[PET-OMat-S (machine-learned potential)] Ga₂ZnRu₃ (P4/mmm): formation energy from the elements = -0.1 eV/atom
[rVV10] ordered Ge₀.₇₅Sn₀.₂₅Te (I-42m) (remark: doubtful: it includes the strain energy of another functional's geometry): formation energy from the elements = 0.1 eV/atom
[DFT-PBEsol] magnetite (Fe₃O₄) (Fd-3m), uniaxial [001] strain of +3%, laterally clamped: electronic density of states near the Fermi level (within about 0.4 eV) = 0.893 states/eV per atom, spin polarisation in the vicinity of the Fermi level = -94.18 %, maximum spin magnetic moment on a single atom = 3.203 Bohr magnetons [measured: unstrained Fe3O4 (Fd-3m): ordered moment 4 μB (powder, for Fe, 298 K, A (tetrahedral) site, room temperature uncertain)]
[WC] ordered SrZnGe₀.₅Sn₀.₅ (P-6m2), lattice fixed to that of Ba₂Zn₂GeSn (remark: doubtful): electronic density of states near the Fermi level (within about 0.2 eV) = 0.233 states/eV per atom
[DFT-PBEsol] AlHg₂CuS₄ (I-4): atomic volume = 21 Å³ per atom
[DFT-HSE06] AlMn (Pm-3m), (111) in-plane biaxial strain of +2%, no out-of-plane cell relaxation: electronic density of states near the Fermi level (within about 0.2 eV) = 0.317 states/eV per atom, spin polarisation in the vicinity of the Fermi level = -57.86 %, maximum spin magnetic moment on a single atom = 3.943 Bohr magnetons, strain energy Es = 10.06 meV per atom, average in-plane stress (tensile positive) = 5.172 GPa [measured: unstrained AlMn (τ, P4/mmm): ordered moment 1.94 μB (for Mn)]
[DFT-PBEsol] Al₂WTi₃ (P-3m1): atomic volume = 16 Å³ per atom
[DFT-HSE06] ordered Mg₀.₅Cd₀.₅O (I-42d): atomic volume = 14 Å³ per atom
[DFT-PBEsol] ordered Ga₀.₆Al₀.₄P₀.₆As₀.₄ (Imm2) (remark: without LO-TO splitting): top zone-centre optical mode = 441 1/cm
[SevenNet-l3i5 (machine-learned potential)] CdSc₂ (P6₃/mmc): bulk modulus K = 55 GPa
[DFT-PBEsol] TiWSSe3 (P3m1): electronic density of states near the Fermi level (within about 0.2 eV) = 0.336 states/eV per atom
[DFT-r2SCAN] Nb₂MoTaTi₂C₆ (C2), (001) biaxial strain, ε = -1%: unit-cell edge length a = 5.341 angstrom, cell length b = 9.259 angstrom, cell parameter along the c axis = 5.420 angstrom, density ρ = 8.269 g/cc, average nearest-neighbor distance ⟨dNN⟩ = 2.174 angstrom, shortest Ti–neighbor distance in the first coordination shell = 2.162 angstrom
[DFT-PBEsol] TaNb2Pt3 (P4/mmm): basal-plane resistivity scaling figure of merit (ρ0λ) = 7.955 10⁻¹⁶ Ω m², out-of-plane (c-axis) ρλ product = 9.234 10⁻¹⁶ Ω m², νH = 0.290, polycrystalline longitudinal sound velocity = 5.098 km s⁻¹, shear sound speed (polycrystalline) = 2.771 km s⁻¹, Debye temperature ΘD from the average sound velocity = 366.3 K
[SevenNet-0 (machine-learned potential)] Cu₃NiMg₂ (R-3m): frequency of the lowest Γ-point optical mode (negative values denote imaginary frequencies) = 84.70 1/cm
[DFT-PBEsol] Cr₂Nb (I4₁/amd): electronic density of states near the Fermi level (within about 0.4 eV) = 1.131 states/eV per atom, highest phonon frequency at q = 0 for the cell used in the calculation = 416.3 1/cm
[DFT-PBEsol] BiTl₂YSe₄ (P2/m): Voigt–Reuss–Hill shear modulus = 23.60 GPa, VRH Young's modulus = 60.06 GPa, highest phonon frequency at q = 0 for the cell used in the calculation = 178.8 1/cm, νH = 0.272, polycrystalline longitudinal sound velocity = 3.178 km s⁻¹, shear sound speed (polycrystalline) = 1.777 km s⁻¹
[EAM (force field)] Mo₃TaTi₂ (Cmmm), uniaxial [100] strain of +2%, laterally clamped: strain energy Es = 6.243 meV per atom, tension-positive uniaxial stress = 5.952 GPa
[DFT-r2SCAN] Cd2Nb2S7 (C2/m): hole effective mass (harmonic mean over directions) = 0.758 m0, highest phonon frequency at q = 0 for the cell used in the calculation = 434.2 1/cm
[HSE03] ordered Mg₀.₂₅Cd₀.₅Zn₀.₂₅S (R3m): bulk modulus K = 61 GPa
[rVV10] S (Cmme), at 2 GPa: atomic volume = 22 Å³ per atom [measured: S (Fddd) at ambient pressure: volume 26.15 Å³/atom (293 K, diffraction)]
[DFT (LDA)] SiBiS₃ (P-31m): bulk modulus K = 33 GPa
[rVV10] ordered CdS₀.₂₅Se₀.₅Te₀.₂₅ (I-42m) (remark: doubtful: it includes the strain energy of another functional's geometry): formation energy from the elements = -0.5 eV/atom
[DFT-HSE06] ordered Sr₁.₅Ca₀.₅Ga (P4/mmm): frequency of the lowest Γ-point optical mode (negative values denote imaginary frequencies) = 50.38 1/cm
[DFT-r2SCAN] PbInNb (Cmcm): density ρ = 10.40 g/cc, average nearest-neighbor distance ⟨dNN⟩ = 2.918 angstrom, unit-cell edge length a = 4.046 angstrom, cell length b = 15.83 angstrom, cell parameter along the c axis = 4.135 angstrom, average of the 12 shortest interatomic distances from the Pb site = 3.228 angstrom